- TaWTi₂C₄ [R3m, rhombohedral]: DFT-HSE06 density of states within about 0.2 eV of the Fermi level 0.261 states/eV per atom
- Mo₃HfCN₃ [P4mm, tetragonal]: r2SCAN+SOC density of states within about 0.2 eV of the Fermi level 0.589 states/eV per atom
- CdSnSe₂ [P4/mmm, tetragonal]: DFT-HSE06 density of states within about 0.2 eV of the Fermi level 0.161 states/eV per atom, mean Fermi velocity 6.597 10⁵ m/s
- Mo₂PtNi [I4/mmm, tetragonal]: optPBE-vdW density of states within about 0.2 eV of the Fermi level 1.074 states/eV per atom, mean Fermi velocity 3.500 10⁵ m/s
- W₂Mo [Fmmm, orthorhombic]: HISS density of states within about 0.2 eV of the Fermi level 0.283 states/eV per atom, mean Fermi velocity 9.715 10⁵ m/s
- Pd3PtIn4 [Pm]: DFT (LDA) density of states within about 0.2 eV of the Fermi level 0.425 states/eV per atom
- ScZnGaSi [Pmmm, orthorhombic]: DFT (LDA) density of states within about 0.2 eV of the Fermi level 0.377 states/eV per atom, mean Fermi velocity 6.790 10⁵ m/s
- MgNb₂Ti [P4/mmm, tetragonal], using the MgZr₂Ti cell parameters: LAK density of states within about 0.2 eV of the Fermi level 1.460 states/eV per atom, mean Fermi velocity 1.728 10⁵ m/s
- CaNi₂As₂ [I4/mmm, tetragonal]: DFT-r2SCAN density of states within about 0.2 eV of the Fermi level 0.487 states/eV per atom, Drude plasma energy (mean over directions) 4.792 eV, Drude plasma energy (in the basal plane) 4.270 eV, Drude plasma energy (along c) 5.694 eV, resistivity times mean free path, ρλ (mean over directions) 12.39 10⁻¹⁶ Ω m², resistivity times mean free path, ρλ (in the basal plane) 14.77 10⁻¹⁶ Ω m² [measured: plasma energy 4.34 eV (single crystal, in the basal plane, 300 K, ab-plane reflectance)]
- NbTa₃Si₂ [Fmm2, orthorhombic], using the HfTa₃Si₂ cell parameters: DFT-PBEsol density of states within about 0.2 eV of the Fermi level 0.599 states/eV per atom, resistivity times mean free path, ρλ (mean over directions) 18.57 10⁻¹⁶ Ω m²
- Sc₃S₄ [I4/mmm, tetragonal], ε_biax = -0.8% in the (100) plane: DFT-HSE06 density of states within about 0.2 eV of the Fermi level 0.214 states/eV per atom, energy relative to the unstrained cell 1.815 meV/atom, mean in-plane stress, positive in tension -1.916 GPa
- Sc₃Pd₂Ru [P4/mmm, tetragonal]: DFT-PBEsol density of states within about 0.2 eV of the Fermi level 0.532 states/eV per atom, shear modulus (Hill average) 45.03 GPa, Young's modulus (Hill average) 121.5 GPa, elastic constant C11 215.0 GPa, elastic constant C12 74.29 GPa, elastic constant C13 119.7 GPa
- HgCdSn2Sb4 [I-4]: rev-vdW-DF2 density of states within about 0.2 eV of the Fermi level 0.059 states/eV per atom
- LaZnSi [I4̄m2, tetragonal], using the LaAuSi cell parameters: vdW-DF2 density of states within about 0.2 eV of the Fermi level 0.673 states/eV per atom
- LuPd2Sn [Fm-3m], on the lattice of ScPd2Sn: DFT-HSE06 density of states within about 0.2 eV of the Fermi level 0.333 states/eV per atom, mean Fermi velocity 7.275 10⁵ m/s
- orthorhombic MoB, ε_biax = -0.8% in the (001) plane: revTPSS density of states within about 0.2 eV of the Fermi level 0.434 states/eV per atom, mean Fermi velocity 5.990 10⁵ m/s
- TiOs₂Ge [Fm3̄m, cubic]: rSCAN density of states within about 0.2 eV of the Fermi level 0.021 states/eV per atom
- C15 NbCo2 [Fd-3m], +3% biaxial strain in the (001) plane: OFR2 density of states within about 0.2 eV of the Fermi level 1.625 states/eV per atom, energy relative to the unstrained cell 24.92 meV/atom, mean in-plane stress, positive in tension 10.98 GPa
- HfNiRhIn [F-43m], on the lattice of HfRuRhIn: DFT-r2SCAN density of states within about 0.2 eV of the Fermi level 0.650 states/eV per atom, mean Fermi velocity 4.387 10⁵ m/s, largest spin moment on one atom 0.000 μB, Drude plasma energy (mean over directions) 4.685 eV, resistivity times mean free path, ρλ (mean over directions) 10.70 10⁻¹⁶ Ω m²
- Zr₃ZnN [Pm3̄m, cubic]: DFT (LDA) density of states within about 0.2 eV of the Fermi level 0.523 states/eV per atom
- trigonal BaSi2 [P-3m1], at 2 GPa: DFT-PBEsol density of states within about 0.2 eV of the Fermi level 0.384 states/eV per atom, Drude plasma energy (mean over directions) 4.245 eV, Drude plasma energy (in the basal plane) 4.564 eV, Drude plasma energy (along c) 3.520 eV, resistivity times mean free path, ρλ (mean over directions) 19.07 10⁻¹⁶ Ω m², resistivity times mean free path, ρλ (in the basal plane) 17.12 10⁻¹⁶ Ω m²
- MgZrCuAg [F4̄3m, cubic]: optB86b-vdW density of states within about 0.2 eV of the Fermi level 0.494 states/eV per atom, mean Fermi velocity 4.548 10⁵ m/s
- HfTiRuN₃ [I4mm, tetragonal]: SG4 density of states within about 0.2 eV of the Fermi level 0.386 states/eV per atom
- Pt₃AuInSn [P3m1, trigonal]: DFT-HSE06 density of states within about 0.2 eV of the Fermi level 0.319 states/eV per atom
- inverse Heusler Mn2RuSn [F-43m], -1.5% biaxial strain in the (111) plane: DFT-PBEsol (remark: doubtful) density of states within about 0.2 eV of the Fermi level 0.512 states/eV per atom, mean Fermi velocity 1.974 10⁵ m/s, spin polarisation near the Fermi level 90.11 %, largest spin moment on one atom 3.084 μB, energy relative to the unstrained cell 7.789 meV/atom, mean in-plane stress, positive in tension -6.127 GPa
- BaIrSiO₆ [P312, trigonal]: DFT-PBEsol density of states within about 0.2 eV of the Fermi level 0.617 states/eV per atom, spin polarisation near the Fermi level 28.68 %, largest spin moment on one atom 0.566 μB
- V2CSb [P63/mmc]: DFT-r2SCAN density of states within about 0.2 eV of the Fermi level 0.936 states/eV per atom
- ZrS [P4/nmm, tetragonal], ε_biax = +1% in the (001) plane: DFT-r2SCAN density of states within about 0.2 eV of the Fermi level 0.661 states/eV per atom, energy relative to the unstrained cell 3.502 meV/atom, mean in-plane stress, positive in tension 2.982 GPa
- CaAgCu [P4/nmm]: DFT-PBEsol density of states within about 0.2 eV of the Fermi level 0.476 states/eV per atom, Drude plasma energy (mean over directions) 4.538 eV, Drude plasma energy (in the basal plane) 5.087 eV, Drude plasma energy (along c) 3.167 eV, resistivity times mean free path, ρλ (mean over directions) 16.99 10⁻¹⁶ Ω m², resistivity times mean free path, ρλ (in the basal plane) 13.72 10⁻¹⁶ Ω m²
- VNb₂ [I4/mmm, tetragonal]: r2SCAN+SOC density of states within about 0.2 eV of the Fermi level 1.549 states/eV per atom, mean Fermi velocity 3.956 10⁵ m/s
- Hf₂WB₂ [P4/mbm, tetragonal]: HISS+SOC density of states within about 0.2 eV of the Fermi level 0.337 states/eV per atom
- VTa₂N₃ [R32, rhombohedral], using the VW₂N₃ cell parameters: LDA (VWN) density of states within about 0.2 eV of the Fermi level 0.065 states/eV per atom